DFT results

Compound  Symmetry  System  Functional  Remark  Longitudinal speed of sound in a polycrystal [km/s]  Transverse speed of sound in a polycrystal [km/s]  Elastic Debye temperature [K]  measured
fcc Co  -  -  CHGNet 0.3.0 (machine-learned potential)  -  4.472  2.244  339.4  Debye temperature 410 K (cubic); Co (P63/mmc): transverse speed of sound 3.1 km/s (293 K); Co (hcp, P63/mmc): longitudinal speed of sound 5730 m/s (293 K)
PbLiH$_3$  No. 221  keeping the LiBaH$_3$ lattice  LDA  -  3.169  2.004  287.8  -
Mo4InSe8  F-43m  -  PET-OMat-S (machine-learned potential)  -  4.106  2.209  263.1  -
rock-salt PbSe  Fm-3m  -  GGA-PBE  -  3.247  1.860  198.2  longitudinal speed of sound 3220 m/s, or 3.22 km/s (NaCl type), transverse speed of sound 1750 m/s (300 K, ultrasonic pulse-echo), Debye temperature 156 K (0 K)
AlInYN$_3$  No. 164  P$\bar{3}$m1 atomic arrangement with 33% mixed pairs  GGA-PBE  -  6.771  3.631  525.9  -
NiHfGe  No. 216  keeping the HfNiSn lattice  PET-OMat-S (machine-learned potential)  -  4.225  2.603  320.8  -
rock-salt CdS  No. 225  -  GGA-PBEsol  -  4.715  2.500  307.8  CdS (P63mc): longitudinal speed of sound 4.47 km/s, transverse speed of sound 1.79 km/s, Debye temperature 215 K (from elastic constants, low-temperature limit, T = 0)
Pb$_4$C$_3$Ge  No. 215  -  MACE-MPA-0 (machine-learned potential)  -  3.373  1.712  203.6  -
Ru$_3$ScC  No. 221  -  PET-OMat-S (machine-learned potential)  -  6.938  4.060  562.0  -
rock-salt InN  No. 225  -  CHGNet 0.3.0 (machine-learned potential)  -  4.231  2.062  291.9  InN (P63mc): Debye temperature 674 K (300 K)
In2GaAsSb2  P3m1  -  r²SCAN  doubtful: the k-mesh, or the interpolation on it, may be too coarse  3.687  1.844  196.3  -
K$_2$TeCl$_6$  No. 225  keeping the Tl$_2$TeCl$_6$ lattice  MACE-MPA-0 (machine-learned potential)  -  2.474  1.243  131.9  -
Mo  -  -  SevenNet-0 (machine-learned potential)  -  5.219  1.262  170.7  longitudinal speed of sound 6.44 km/s (polycrystal), transverse speed of sound 3.4 km/s (293 K), Debye temperature 375 K (average value)
AlGa$_2$As$_3$  No. 119  -  GGA-PBE  -  5.069  2.974  341.8  -
Al$_2$Zr  No. 227  -  GGA-PBEsol  doubtful: differences from other cells or methods may come from unequal k-meshes, smearings or other settings  7.353  4.589  581.5  -
Cu  -  -  EAM (force field)  -  4.735  2.273  334.1  longitudinal speed of sound 4.76 km/s (polycrystal, 295 K), transverse speed of sound 2325 m/s (293 K), Debye temperature 315 K (3-layer polytype, calorimetric, fitted where Cm = half of 3R)